Calculated properties

ordered Ge₀.₂₅Si₀.₇₅ [P2/m] | GGA-PBE | volume: 21.2 Å3/atom
O₂SnZn [Imma], P = 4 GPa | SevenNet-l3i5 (machine-learned potential) | volume: 16.0 Å3/atom
rock-salt HfN [Fm3̄m] | r²SCAN | volume: 11.6 Å3/atom [experiment: volume = 11.53 Å³/atom (diffraction)]
W2Co2CuAl3 [Pmmm], at 12 GPa | GGA-PBEsol | volume: 12.4 Å3/atom
GeHfRh [P6̄2m], P = 6 GPa | r²SCAN | volume: 15.8 Å3/atom
AsAuSr [P6₃/mmc], (101̄0) biaxial strain, ε = -3% | PET-OMat-S (machine-learned potential) | volume: 24.5 Å3/atom
In2Ga2N3As [P3m1], at 1 GPa | r2SCAN+D3(BJ) | volume: 15.9 Å3/atom
Ni8In2Se [P4/mmm] | GGA-PBE | volume: 13.5 Å3/atom
SrO2 [Fm-3m], at 4 GPa | r²SCAN | volume: 15.9 Å3/atom [experiment: SrO2 (I4/mmm) at ambient pressure: volume = 13.76 Å³/atom (diffraction)]
ordered Zr₀.₅Ti₀.₅Si [Cmmm] | LDA | volume: 15.6 Å3/atom
N₅Sc₄Y [I4/mmm], -0.5% [001] uniaxial strain | PET-OMat-S (machine-learned potential) | volume: 12.2 Å3/atom
AsFeSb [Pmn2₁], (001) biaxial strain, ε = -1% | GGA-PBE | volume: 17.4 Å3/atom